DFT results

We ran HSE06 on InGa5N6 in Pmn21 and found that its formation energy from the elements is -0.44 eV atom⁻¹. When Bi<sub>2</sub>Cl<sub>2</sub>O<sub>4</sub>Th in I4/mmm (wavelength: 248, thickness: 2000, diameter: 80, bias: 5, gap: HSE06, bands: semilocal) is calculated with HSE06, with r²SCAN's spin-orbit correction, the calculated bandgap of the photodiode absorber is 2.73 eV. We ran r²SCAN with independent particles and HSE06's gap, where absorption reaches 1 per μm on Au<sub>3</sub>Pt<sub>9</sub>Sb<sub>16</sub>Y<sub>3</sub>Zr<sub>9</sub> in R3 (remark: by direct transitions alone, 0.26 eV above the indirect gap) and found that its threshold energy hν for an absorption coefficient of 1 per micron is 1.25 eV. We ran r2SCAN on CLu<sub>4</sub>N<sub>2</sub>O in R-3m (remark: the magnetic order is undecided) and found that its largest site-resolved magnetic moment is 0.24 μ_B, its spontaneous magnetization is 0.00 T, its absolute spin polarisation at the Fermi level is 0.00 % and its E(lowest non-FM order) − E(FM) is -10 meV per magnetic atom. When In<sub>8</sub>Sn<sub>3</sub>Te<sub>19</sub>Tl<sub>4</sub> in C2 is calculated with r²SCAN+rVV10, the theoretical density is 6.12 g cm⁻³ and the crystal binding energy relative to isolated atoms is 2.95 eV atom⁻¹. We ran r²SCANh on LiBaH3 in Pm-3m and found that its calculated bandgap is 3.46 eV. We ran r²SCAN+rVV10 on MgAgAu14 in P4/mmm and found that its formation energy from the elements is -0.11 eV atom⁻¹. We ran r2SCAN on La<sub>5</sub>O<sub>13</sub>Si<sub>3</sub> in P6<sub>3</sub>/m and found that its theoretical density is 5.47 g cm⁻³, its formation energy ΔE<sub>cp</sub> relative to the most competing phases is 49 meV per atom and its crystal binding energy relative to isolated atoms is 6.86 eV atom⁻¹. We ran r2SCAN on ZnAl3 in Pm-3m and found that its magnetic moment is 0.00 μB/atom. When GeMg<sub>2</sub>NiSiZn in Pmm2 (spin-orbit: if heavy) is calculated with r2SCAN, the line resistivity at 8 nm linewidth and 300 K (square cross-section, r2SCAN with any spin-orbit coupling correction) is 21.0 μΩ-cm. When Cu<sub>4</sub>GeO<sub>4</sub> in I-4m2 (temperature: 300, bands: hse06, carriers: holes, doping: 19) is calculated with phonons at Γ and the response to a field (r²SCAN+U), the total (electronic + ionic) dielectric constant passed to AMSET is 6.2 and the effective polar optical phonon energy is 43 meV. We ran r²SCAN+D4 on ScSiTe in P-3m1 and found that its formation energy from the elements is -0.77 eV atom⁻¹. We ran r²SCAN+rVV10 on AsCsRbTe<sub>3</sub>Tl in P2<sub>1</sub>3 and found that its mean atomic volume is 40.9 A^3/atom. When N<sub>4</sub>S<sub>3</sub>Th<sub>4</sub> in Amm2 is calculated with r2SCAN, the mean atomic volume is 19.9 A^3/atom. When Mg<sub>3</sub>SrZn<sub>2</sub> in P6/mmm is calculated with r²SCAN, from the optical spectrum, the plasma frequency of the Drude term is 5.57 eV. We ran r²SCANh on Cs2RbHf3Ge3SbO16 in Pc and found that its mean atomic volume is 20.9 A^3/atom. In the lab, Mg3Sb2 (hexagonal, P-3m1) shows a band gap of 0.82 eV. We ran HSE06 on β-trimagnesium diantimonide and found that its calculated bandgap is 1.78 eV. We ran r2SCAN on AgAsGaP<sub>3</sub>Si<sub>2</sub> in P1 and found that its formation energy from the elements is -0.22 eV atom⁻¹. When As<sub>5</sub>BrSr<sub>8</sub> in I-4 is calculated with r²SCAN+rVV10, the formation energy from the elements is -1.52 eV atom⁻¹. When the (10-11) surface plane of Ga<sub>6</sub>LiSi in R-3m is calculated with r2SCAN, the specific surface energy is 0.98 J m-2. When TlEu6Ag3Te14 in P63/mcm is calculated with HSE06, the calculated min. direct gap is 1.38 eV. When Y3AgCuAuTe6 in Cm is calculated with phonons at Γ and the response to a field (r²SCAN), the total (electronic + ionic) dielectric constant passed to AMSET is 16.4 and the effective polar optical phonon energy is 16 meV. We ran r2SCAN on half-Heusler titanium cobalt antimonide and found that its theoretical density is 7.57 g cm⁻³, its formation energy ΔE<sub>cp</sub> relative to the most competing phases is -280 meV per atom and its crystal binding energy relative to isolated atoms is 4.64 eV atom⁻¹. Experimentally, Al4C3 (R-3m) has a formation enthalpy of -223.4 kJ/mol (powder, 298.15 K, oxygen bomb combustion calorimetry). We ran HSE06+D3 on rhombohedral Al4C3 in R-3m and found that its formation energy from the elements is -0.20 eV atom⁻¹.